Q: What does r²SCAN give for BaNiPtGe2 (space group I-4m2, #119)?
A: The formation enthalpy is -0.6 eV/atom.

Task: estimate the r²SCAN result for LiYCl4 (space group I41/a).
Answer: m* of holes parallel to the (001) plane 7.9 mₑ and hole effective mass along [001] 1.2 mₑ

Q: What does r²SCAN give for CsNbMoO6 (space group P3, #143)?
A: The me* (DOS) is 14 mₑ, the NC (300 K) is 1.3e+21 cm^-3, the gap to the next-higher conduction band is 0.12 eV, the hole effective mass is 4.1 mₑ, the valence band DOS mass is 3.8 mₑ and the 300 K effective density of valence-band states NV is 1.8e+20 cm^-3.

Task: estimate the r²SCAN result for Am4Zr3TiO14 (space group R-3m).
Answer: formation enthalpy -3.5 eV/atom

Q: What does r²SCAN give for NaHg2O2I (space group P6222, #180)?
A: The average volume per atom is 22 Å³/atom.
Experimentally, it has a volume of 21.50 Å³/atom (diffraction).

Q: What does r²SCAN give for Rb2ZnPd2O6 (space group C2/m)?
A: The mh* (3° from a*) is 3.2 mₑ, the hole effective mass along the b axis is 3.7 mₑ and the mh* (3° from c) is 15 mₑ.

Q: What does r²SCAN give for Sc3Ni4Ge2Si2 (space group Immm, #71)?
A: The reflectance (λ = 450 nm) is 48 %, the reflectance (λ = 550 nm) is 51 %, the reflectance (λ = 633 nm) is 52 % and the reflectance (λ = 650 nm) is 52 %.

Task: estimate the r²SCAN+rVV10 result for Fr2NaI (space group P4/mmm, #123).
Answer: interband part of Im ε(ω) at a photon energy of 3 eV 0.39 and interband part of Im ε(ω) at a photon energy of 5 eV 1.2